First-principles data

We ran MACE-MPA-0 (machine-learned potential) on tetragonal BaSnO2Te in P4/mmm and found that its shear modulus (Hill average) is 22.81 GPa, its Young's modulus (Hill average) is 60.77 GPa, its elastic constant C11 is 123.7 GPa, its elastic constant C12 is 82.16 GPa, its elastic constant C13 is 24.46 GPa and its elastic constant C33 is 76.07 GPa.
We ran PBEsol on SrTiO3 in P4mm (at 15 GPa) and found that its change in volume is -6.845 %.
We ran GW (G0W0 from PBE) on monoclinic selenium disulfide in C2 (pressurized to 2 GPa) and found that its theoretical smallest direct gap is 1.856 eV.
We ran PET-MAD-S 1.6 (machine-learned potential) on AgCuAl2 in P-6m2 (-0.5% biaxial strain in the (0001) plane) and found that its lowest optical phonon at the zone centre (negative if imaginary) is 66.75 cm⁻¹.
We ran PET-OMAD-S (machine-learned potential) on orthorhombic TaNbW2Mo2 in Amm2 (+1% uniaxial strain parallel to [010]) and found that its energy relative to the unstrained cell is 1.001 meV/atom and its uniaxial stress, positive in tension is 2.049 GPa.
When hexagonal NbZrN2 in P-6m2 is calculated with PBE, the volume is 11.5 Å³ per atom.
We ran r2SCAN on monoclinic SbBiN2O in Cc ([010], [001] shear strain component = +5.4%) and found that its energy relative to the unstrained cell is 5.718 meV/atom and its shear stress is 1.940 GPa.
In the lab, BN (F-43m) shows a volume of 5.91 Å³/atom (diffraction). When orthorhombic boron nitride in Fmm2 is calculated with rev-vdW-DF2, the volume is 8.9 Å³ per atom.